First-principles data

r2SCAN run on N3 Nb1 Th1 (Cmcm) finished: cell volume per atom = 15.0 Å^3/atom
r2SCAN+rVV10 run on Bi4 Fe3 Mn1 O12 (P1) finished: elastic shear modulus = 45 GPa, E-modulus = 119 GPa
NEVPT2 run on Mg3 Mo1 O6 (R3) finished: Ni²⁺ ³T_2 absorption band energy = 0.994 eV, d–d excitation energy to the ³T_1(F) state of nickel(II) = 1.71 eV, Ni(II) ³T1(P) d–d band energy = 3.29 eV
r2SCAN+rVV10 run on Ba2 Se4 Si1 (P2_1/m) finished: calculated density = 4.89 g/cm3, energy above the convex hull of competing phases = -83 meV/atom, cohesion energy = 4.59 eV per atom; vs measured: density = 4.9 g/cm³ (monoclinic, calculated from X-ray cell)
HSE06 run on ZnMoO4 (zinc molybdenum oxide) (C2/m) finished: cell volume per atom = 13.6 Å^3/atom; vs measured: ZnMoO4 (P-1): volume = 14.27 Å³/atom (diffraction)
r2SCAN run on Ca3 Ge4 Ni4 (Immm) finished: compression modulus = 95 GPa
r2SCAN+rVV10 run on Br4 Rb1 Tm1 (C2/c) finished: formation energy per atom = -2.06 eV per atom
HSE06 run on Pb15 Ru1 Te24 (P1) finished: computed energy band gap = 0.77 eV
HSE06 with spin-orbit coupling where it matters, at 300 K run on iridarsenite (IrAs2) (P21/c) finished: HSE06 density-of-states hole mass mdh = 0.85 mₑ
r2SCAN+D3 run on Sb1 Se2 (C2/m), orbitals: Sb Se finished: energy cost of exfoliation per unit area (ΔE_exf) = 22.7 meV/Å^2, proportion of antimony s states at the top of the valence band of a free-standing single layer = 8 %, Sb p-orbital character of the VBM in the freestanding monolayer = 4 %, proportion of selenium s states at the top of the valence band of a free-standing single layer = 0.00 %, Se p-orbital character of the VBM in the freestanding monolayer = 87 %, monolayer CBM Sb(s) fraction = 3 %
a hydrogen-like model (on r2SCAN+rVV10's band mass) run on Ag1 In1 Se3 Zn1 (Cm), point defect H_i (remark: a hydrogen-like estimate) finished: depth of the deepest CTL from the closest band edge = 0.01 eV, EC − ED = 0.01 eV
r2SCAN run on Zn2Ga2O5 (P63/mmc) finished: calculated density = 5.94 g/cm3, energy above the convex hull of competing phases = 88 meV/atom, cohesion energy = 4.38 eV per atom